First-principles data

- CoIr3 (space group Pm-3m): DFT (r2SCAN) B_0 351 GPa
- HInO2 (space group Pmn21), (100) surface, 6.7 Å film: DFT (PBE) conduction band minimum below the vacuum level 5.1 eV
- GaSiTi2, (010) surface slab, ~10 Å thick, indexed on the ordered crystal's axes, outermost Ga replaced by Ge: DFT (LDA) N(E) within ~0.2 eV of E_F 0.895 states/eV per atom, spin polarization near E_F -1.74 %, maximum local spin moment 0.755 μ_B
- platinum diselenide, nanosheet: optB88-vdW conduction band minimum below the vacuum level 4.6 eV
- Pt2SSe2Te (space group Pm), bismuth dopant on a selenium site (site 1 of 2), 25% Bi doping: DFT (LDA) N(E) within ~0.4 eV of E_F 0.267 states/eV per atom
- CoNiSi2(100) slab (space group Pmn21), 4.8 Å slab: vdW-DF-C09 (remark: doubtful: it includes the strain energy of another functional's geometry) surface energy per unit area 2.6 J m⁻²
- CuOsZr2(110) slab (space group P4/mmm), 9.2 Å slab: DFT (PBEsol) (remark: doubtful: it includes the strain energy of another functional's geometry) surface energy per unit area 1.9 J m⁻²
- WMoS4 (space group Cm), sheet, 2 layers: HSE06@PBE computed band gap 1.8 eV [observed: WMoS4 (alloy, P63/mmc): band gap = 2.2 eV (1 layer, 300 K, scanning tunnelling spectroscopy)]